DFT results

DFT-PBEsol gives Ba2HfZrP4 (P4mm) (+2% biaxial strain in the (001) plane) (remark: doubtful) an electronic DOS in a window of about ±0.2 eV centered on the Fermi energy of 0.076 states/eV per atom.
PBE+D3(BJ) predicts that Cu2ZnSnSe4 (#121) has a V/N of 23.1 Å3/atom. As measured, Cu2ZnSnSe4 (I-42m) has a volume of 22.93 Å³/atom (diffraction).
PET-OMat-S (machine-learned potential) gives GeSiO4 (C2) (-0.75% biaxial strain in the (001) plane) a V/N of 16.1 Å3/atom.
DFT-PBE gives CdMgSTe (#160) (+2% biaxial strain in the (10-10) plane) an out-of-plane strain ε⊥ for the (10-10) orientation of -1.807 %.
r2SCAN+D3(BJ) gives NbMo3Se8 (Pmm2) (-2.25% biaxial strain in the (001) plane, other dimensions held) an E(ε) − E(0) of 9.879 meV/atom and an avg. in-plane stress (+ = tension) of -3.404 GPa.
PET-OMAD-S (machine-learned potential) predicts that Ta3Nb3Ge2 (#155) (-0.75% uniaxial strain along [0001]) has a V/N of 16.7 Å3/atom.
GFN1-xTB (tight binding) gives ZrSi3C4 (#156) a V/N of 12.8 Å3/atom.
DFT-PBEsol predicts that HfZrSiO6 (P3m1) has a calculated lowest direct band-gap energy E_dir of 2.387 eV.
rev-vdW-DF2 predicts that ZnSiN2 (#187) has an electronic DOS in a window of about ±0.2 eV centered on the Fermi energy of 0.385 states/eV per atom.
PET-OMat-S (machine-learned potential) gives simple cubic Bi (#221) a V/N of 35.3 Å3/atom. Experimentally, Bi (R-3m) has a volume of 35.39 Å³/atom (diffraction).
DFT-PBE predicts that Al2AsSb (#115) has an average electron effective mass of 0.11 m0.
PBE+D3(BJ) gives orthorhombic V2O5 (#59) (at 2 GPa) a calculated bandgap energy of 1.61 eV. Experiment gives V2O5 (Pmmn) at ambient pressure a band gap of 2.3 eV.
DFT (LDA) gives TaGeSi (#107) (remark: doubtful: it includes the strain energy of another functional's geometry) an enthalpy of formation of -0.34 eV per atom.
r2SCAN+rVV10 gives Hf2SeTe3 (#156) (remark: doubtful: it includes the strain energy of another functional's geometry) an enthalpy of formation of -0.94 eV per atom.
DFT-PBEsol predicts that Mn5Si3 (#193) (+3% biaxial strain in the (0001) plane) has an a of 6.862 Å, a unit-cell parameter c of 4.451 Å, a calculated density of 6.567 g/cm^3, a ⟨dNN⟩ of 2.315 Å, a minimum first-shell distance around Si of 2.345 Å and a longest Si–X distance (X = first-shell neighbor) of 2.679 Å. In experiments on unstrained Mn5Si3 (P63/mcm), the density is 5.985 g/cm³ (X-ray). In experiments on unstrained Mn5Si3 (hexagonal, P63/mcm), a = 6.912, c = 4.81 Å.
DFT-PBEsol gives In5Au2Sb7 (#160) a calculated density of 6.634 g/cm^3, a ⟨dNN⟩ of 2.755 Å, an a of 4.550 Å, a unit-cell parameter c of 76.25 Å and a mean bond length between the Au site and its 4 nearest neighbours of 2.676 Å.
DFT-r2SCAN predicts that CsRbPdBr5Cl (Imm2) (remark: doubtful) has an average electron effective mass of 0.59 m0.
MACE-MPA-0 (machine-learned potential) predicts that PbCO4 (#109) has a lowest optical-branch frequency at the BZ center (negative for an imaginary mode) of -80.46 cm^-1.
DFT-HSE06 predicts that In2PAs (#122) (+1.5% uniaxial strain along [001], other dimensions held) has a calculated bandgap energy of 0.55 eV.
DFT-PBEsol predicts that Cd2SSe (#123) (+1% biaxial strain in the (001) plane) has an E(ε) − E(0) of 1.576 meV/atom and an avg. in-plane stress (+ = tension) of 1.361 GPa.
CHGNet 0.3.0 (machine-learned potential) gives HfZrO4 (#14) (-3% biaxial strain in the (001) plane) a V/N of 12.6 Å3/atom.
DFT-PBEsol gives Sr2ZrNbO6 (P4/mmm) a calculated density of 5.581 g/cm^3, a ⟨dNN⟩ of 2.193 Å, an a of 4.074 Å, a unit-cell parameter c of 8.164 Å and a mean bond length between the Nb site and its 5 nearest neighbours of 2.021 Å.
DFT-PBE gives Co2Ni2SnSi7 (#42) (on the lattice of Co2Ni2Si7Ge) a ⟨dNN⟩ of 2.293 Å and a mean bond length between the Sn site and its 10 nearest neighbours of 2.614 Å.
PW91 gives ZrNbF6 (Fm-3m) (+3% biaxial strain in the (001) plane) an electronic DOS in a window of about ±0.2 eV centered on the Fermi energy of 1.107 states/eV per atom.
r2SCAN+D3(BJ) predicts that TaNb2VO10 (#6) (+1.5% uniaxial strain along [100]) has an E(ε) − E(0) of 1.286 meV/atom and a uniaxial stress (tension positive) of 2.334 GPa.
non-SCC DFTB (tight binding) predicts that SiC2 (#164) (+1% biaxial strain in the (0001) plane) has a lowest optical-branch frequency at the BZ center (negative for an imaginary mode) of 225.1 cm^-1.
DFT-PBEsol predicts that LiCuIBr (#160) has an average electron effective mass of 0.23 m0.
DFT (LDA) predicts that VHI (#194) has an enthalpy of formation of 0.12 eV per atom.
HSE06@PBE gives KYZr2O6 (#123) a calculated bandgap energy of 4.62 eV.
PW91 predicts that Hf3TiN4 (#221) (+2.4% uniaxial strain along [111]) has a calculated bandgap energy of 0.00 eV.
PET-OMat-S (machine-learned potential) gives InGaNSb (#156) an elastic modulus C11 of 76.37 GPa, an elastic modulus C12 of 38.27 GPa, an elastic modulus C13 of 16.32 GPa, an elastic modulus C33 of 98.57 GPa and an elastic modulus C44 of -1.71 GPa.
PBEsol+D3(BJ) gives Li2ZnGeO4 (#12) a V/N of 8.7 Å3/atom.